Calculated properties

crystal	space group	case	method	calculated band gap [eV]	observed
BiSI	P3m1	-	HSE06+D3	2.42	BiSI (Pnma): band gap 1.5 eV (powder, room-temperature diffuse reflectance)
HfThCa2As4	P2/m	-	HSE06	0.00	-
AlGaNa2Si2	P-6m2	-	HSE06	0.73	-
MoWTe4	Pmma	-	r²SCAN+D4	0.97	-
TlCuTa2Se4	R3m	-	r²SCAN	0.00	-
NbOF3	Fmmm	-	HSE06	4.69	-
BiTlRb2F6	Fm-3m	-	HSE06	3.80	-
In3Mg2N2	I4/mmm	-	r²SCAN+rVV10	0.00	-
Pb3Zr5Sb	P63/mcm	-	PBEsol	0.00	-
TcMg2LiN4	Pnma	-	HSE06	3.06	-
Nb3V4Pd	Im-3m	-	LDA	0.00	-
FrBaP	R-3m	-	r²SCAN+rVV10	0.85	-
Ti2Ca5As6	Pbam	-	HSE06	1.38	-
KCs2Sb	P63/mmc	-	HSE06	0.83	-
orthorhombic SnCl2	-	-	r²SCAN+rVV10	3.14	band gap 3.9 eV (300 K, diffuse reflectance)
KNa5Te3	I-4m2	-	G0W0 with spin-orbit coupling	3.70	-
Tl4IBr3	Im-3m	-	HSE06	2.26	-
TlCs3F4	Pm-3m	-	HSE06	5.34	-
NaAsTe2	P21	-	GW (G₀W₀@r²SCAN)	1.52	-
CdZnSe4C4N4	I-4	-	DD-RSH-CAM with spin-orbit coupling	5.58	-
MgAl2Te4	I-42m	-	DD-RSH-CAM with spin-orbit coupling	2.38	-
Ga2S3	Cmc21	-	r²SCAN+rVV10	2.73	Ga2S3 (monoclinic, Cc): band gap 3.05 eV (single crystal, 300 K, thermoreflectance)
SnIF	Ama2	-	G0W0 with spin-orbit coupling	3.55	-
Sb2Te3	R3m	start: HSE06	GW (G₀W₀@HSE06)	0.16	Sb2Te3 (layered quintuple-layer structure, R-3m): band gap 0.2 eV (scanning tunneling spectroscopy)